compound & symmetry & system & functional & remark & result & measured \\
\hline
ZrTiPt$_{2}$Si$_{2}$ & P$\bar{4}$m2 & - & vdW-DF-cx & - & m$_{e}$* 0.50 mₑ & - \\
Y$_{2}$Ga$_{4}$ScAlN$_{8}$ & Amm2 & - & r²SCAN & - & mean atomic volume 13 Å3/atom & - \\
TaAl & Pm$\bar{3}$m & - & optB88-vdW & - & N(E) within ~0.2 eV of E$_{F}$ 0.949 states/eV per atom & - \\
Al5PAs3Sb & C2 & C2 order with 50% unlike pairs & PBEsol+D3(BJ) & - & calculated band gap 1.1 eV & - \\
Fe2Co5Ni & I4/mmm & - & r²SCAN & doubtful: it includes the strain energy of another functional's geometry & ΔE$_{f}$ 0.0 eV/atom & - \\
Hg$_{4}$S$_{2}$SeTe & I$\bar{4}$2m & - & Stillinger-Weber (force field) & - & mean atomic volume 28 Å3/atom & - \\
Ti$_{2}$VPtN & P4/mmm & -1.5% isotropic strain within the (110) plane & r²SCAN & - & N(E) within ~0.2 eV of E$_{F}$ 0.549 states/eV per atom; ΔE vs. the undeformed cell 8.874 meV/atom; ⟨σ$_{∥}$⟩ (tension positive) -7.347 GPa & - \\
Mn$_{5}$Ga$_{2}$Ge & I$\bar{4}$m2 & - & HSE06 & not the ground state & N(E) within ~0.4 eV of E$_{F}$ 0.403 states/eV per atom; maximum site-projected spin moment 4.447 μB & - \\
copper(II) oxide (CuO) & P4$_{2}$/mmc & +4.5% shear, axes [001] and [100] & HSE06 & doubtful & calculated min. direct gap 1.102 eV & - \\
Sr$_{2}$Pd$_{3}$AuBi$_{4}$ & P$\bar{4}$m2 & - & optB86b-vdW & doubtful: it includes the strain energy of another functional's geometry & ΔE$_{f}$ -0.5 eV/atom & - \\
alpha-MnMoO4-type chromium orthovanadate & C2/m & at a pressure of 3 GPa & PBEsol & - & net spin moment 0.5 Bohr magnetons per atom & - \\
Al$_{3}$B$_{4}$N$_{4}$P$_{3}$ & Imm2 & - & r2SCAN+rVV10 & doubtful & N(E) within ~0.4 eV of E$_{F}$ 0.125 states/eV per atom & - \\
KLaTi$_{2}$O$_{6}$ & Amm2 & - & mBJ & - & m$_{e}$* 0.88 mₑ & - \\
Zn$_{2}$HfSe$_{4}$ & I$\bar{4}$2m & - & HSE06 & - & calculated band gap 2.4 eV & - \\
SrNiCuSi & R3m & - & HSE06 & - & calculated band gap 0.0 eV & - \\
VMoGe$_{3}$As & Cm & - & PBEsol & - & ΔE$_{f}$ -0.2 eV/atom & - \\
SnS2 & - & sheet & rev-vdW-DF2 & - & ionisation energy 6.9 eV & - \\
Mg$_{4}$Zn$_{3}$O$_{7}$ & R$\bar{3}$m & at a pressure of 4 GPa & LAK & - & hole effective mass (harmonic mean over directions) 1.286 mₑ & - \\
CrFe3 & R-3m & - & WC & - & net spin moment 1.4 Bohr magnetons per atom & - \\
Ba$_{3}$CaHf$_{2}$S$_{8}$ & P$\bar{3}$m1 & - & r²SCAN & - & ΔE$_{f}$ -2.1 eV/atom & - \\
MgRh$_{6}$Pt & C2/m & - & PET-OMat-S (machine-learned potential) & - & modulus of rigidity (Hill average) 110.6 GPa; E$_{Hill}$ 281.6 GPa; Hill-averaged Poisson ratio 0.273; longitudinal acoustic velocity (polycrystalline average) 5.428 km s⁻¹; polycrystalline transverse sound velocity 3.035 km s⁻¹; Debye temperature Θ$_{D}$ from the average sound velocity 412.9 K & - \\
TaTiCo$_{4}$Mo$_{2}$ & P$\bar{4}$m2 & - & PET-OMat-S (machine-learned potential) & - & mean atomic volume 13 Å3/atom & - \\
Ba$_{3}$Bi$_{2}$S$_{7}$ & I4/mmm & - & MACE-MPA-0 (machine-learned potential) & - & c$_{44}$ 10.09 GPa; Hill-averaged Poisson ratio 0.315; longitudinal acoustic velocity (polycrystalline average) 3.446 km s⁻¹; polycrystalline transverse sound velocity 1.790 km s⁻¹; Debye temperature Θ$_{D}$ from the average sound velocity 191.1 K & - \\
tantalum diphosphide (TaP$_{2}$) & P6/mmm & - & MS1 & - & N(E) within ~0.2 eV of E$_{F}$ 0.614 states/eV per atom; mean Fermi velocity ⟨v$_{F}$⟩ 7.235 10⁵ m/s & - \\
Ba$_{3}$MgFe$_{2}$O$_{9}$ & P$\bar{3}$m1 & - & r²SCAN & - & mean atomic volume 12 Å3/atom & - \\
YRu$_{3}$Si$_{2}$ & P6/mmm & -1% isotropic strain within the (10$\bar{1}$0) plane & PBEsol & - & ΔE vs. the undeformed cell 3.155 meV/atom; ⟨σ$_{∥}$⟩ (tension positive) -3.380 GPa & - \\
Mn$_{3}$Fe$_{3}$PdNi & Cmcm & - & PBEsol & - & mean atomic volume 12 Å3/atom & - \\
fluorite-type nickel disilicide & - & - & r²SCAN & - & mean atomic volume 13 Å3/atom & volume = 13.17 Å³/atom (diffraction) \\
Ti$_{2}$AsPSe$_{8}$ & C2/m & -2.4% isotropic strain within the (001) plane & HSE06+D3(BJ) & - & N(E) within ~0.4 eV of E$_{F}$ 0.244 states/eV per atom & - \\
TaMo & C2/m & - & optPBE-vdW & - & calculated band gap 0.0 eV & - \\
CdBH$_{5}$ & C2/c & - & PBEsol & - & m$_{e}$* 0.54 mₑ & - \\
Hf$_{5}$S$_{4}$ & I4/m & - & vdW-DF2 & doubtful & N(E) within ~0.2 eV of E$_{F}$ 0.464 states/eV per atom & - \\